Simulation summary

When HgSSeZn (P2/m, #10) is calculated with r2SCAN, the formation enthalpy is -0.25 eV atom⁻¹.
We ran HSE06 on Au₂Ni₅Sb (I4/mmm, #139) (remark: doubtful: it relaxed to a cell whose proportions differ from the given one's by over 8%) and found that its formation enthalpy is -0.01 eV atom⁻¹.
We ran rVV10 on BrCuO (Pna2₁, #33) and found that its formation enthalpy is -0.51 eV atom⁻¹.
We ran PBEsol on Co₂NbTa₃W₂ (Pmm2, #25) and found that its formation enthalpy is -0.08 eV atom⁻¹.
We ran r2SCAN on Au₂BiSn (R3̄m, #166) and found that its formation enthalpy is -0.04 eV atom⁻¹.
When CuSbSeTe (R3̄m, #166) is calculated with LDA (remark: doubtful: it includes the strain energy of another functional's geometry), the formation enthalpy is -0.02 eV atom⁻¹.
Experiment gives Co2Nb (Fd-3m) a formation enthalpy of -13.7 kcal/mol (298 K). When C14 Laves phase Co₂Nb is calculated with SevenNet-l3i5 (machine-learned potential), the formation enthalpy is -0.18 eV atom⁻¹.
When Ca₈Pd (Fm3̄m, #225) is calculated with mBEEF, the formation enthalpy is -0.18 eV atom⁻¹.
When Au₂PdSn₄ (R3̄m, #166) is calculated with r2SCAN, the formation enthalpy is -0.19 eV atom⁻¹.
When Al₅Ir₂Ti (I4/mmm, #139) is calculated with BEEF-vdW, the formation enthalpy is -0.65 eV atom⁻¹.
When In3Al2N2As3 (Imm2) is calculated with PBEsol, the formation enthalpy is -0.16 eV atom⁻¹.
We ran HSE06 on AsInLaSe₄Tl (P2/m, #10) (remark: doubtful: it includes the strain energy of another functional's geometry) and found that its formation enthalpy is -0.81 eV atom⁻¹.
We ran optB88-vdW on GaIn₂N₅Sc₂ (R3̄m, #166) and found that its formation enthalpy is -0.83 eV atom⁻¹.
We ran HSE06 on YAu2Al2 (I4/mmm) and found that its formation enthalpy is -0.76 eV atom⁻¹.
When Al₃Au₄La (P4/mmm, #123) is calculated with LDA (remark: doubtful: it includes the strain energy of another functional's geometry), the formation enthalpy is -0.59 eV atom⁻¹.
We ran HSE06 on Rh5Co7 (P3m1) (remark: doubtful: it includes the strain energy of another functional's geometry) and found that its formation enthalpy is -0.08 eV atom⁻¹.
We ran r2SCAN on I₄Li₂Mg (Imma, #74) and found that its formation enthalpy is -1.40 eV atom⁻¹.
When AsGeSc₄Te₂ (P2/m, #10) is calculated with HSE06, the formation enthalpy is -1.37 eV atom⁻¹.
When MgLa3Fe (Pm-3m) is calculated with PBEsol, the formation enthalpy is -0.01 eV atom⁻¹.
Experimentally, LaSb2 (Cmce) has a formation enthalpy of -276 kJ/mol (300 K, direct-reaction isoperibol calorimetry). We ran rMS-RPBEl on LaSb2 (P4/nmm) (remark: doubtful: it includes the strain energy of another functional's geometry) and found that its formation enthalpy is -0.81 eV atom⁻¹.
We ran HSE06 on Fe4IrMnSi2 (P-4m2) (remark: doubtful: it includes the strain energy of another functional's geometry) and found that its formation enthalpy is -0.15 eV atom⁻¹.
When AlIn₂O₆Ti (R3, #146) is calculated with AM05 (remark: doubtful: it includes the strain energy of another functional's geometry), the formation enthalpy is -2.20 eV atom⁻¹.
When CoP₂ (Pa3̄, #205) is calculated with WC (remark: doubtful: it includes the strain energy of another functional's geometry), the formation enthalpy is -0.42 eV atom⁻¹.
We ran MACE-MPA-0 (machine-learned potential) on AgCd₂Cu₃O₄Si₂Te₄ (C2, #5) (remark: doubtful: it relaxed to a cell whose proportions differ from the given one's by over 8%) and found that its formation enthalpy is -0.74 eV atom⁻¹.
When CNNaO (Cmcm, #63) is calculated with MS0 (remark: doubtful: it includes the strain energy of another functional's geometry), the formation enthalpy is -0.20 eV atom⁻¹.
We ran r²SCAN+rVV10 on TiSTe (P2/m) and found that its formation enthalpy is -1.21 eV atom⁻¹.
When Co₇Rh (P6̄m2, #187) is calculated with HSE06, the formation enthalpy is -0.10 eV atom⁻¹.
We ran r2SCAN on Al₃GaNb₂ (R3̄m, #166) and found that its formation enthalpy is -0.33 eV atom⁻¹.
We ran SevenNet-l3i5+D3(BJ) (machine-learned potential) on C₁₈H₁₆O₂ (P2₁/c, #14) (remark: doubtful: it relaxed to a cell whose proportions differ from the given one's by over 8%) and found that its formation enthalpy is -0.11 eV atom⁻¹.
We ran MACE-MPA-0 (machine-learned potential) on La2Ni3Pd4 (Fmmm) and found that its formation enthalpy is -0.53 eV atom⁻¹.
When Se₃V₂ (P3̄1c, #163) is calculated with r2SCAN, the formation enthalpy is -0.97 eV atom⁻¹.
We ran BEEF-vdW on Al₄Co₂Pt (R3m, #160) (R3m-ordered, unlike-pair fraction 75%) (remark: doubtful: it includes the strain energy of another functional's geometry) and found that its formation enthalpy is -0.62 eV atom⁻¹.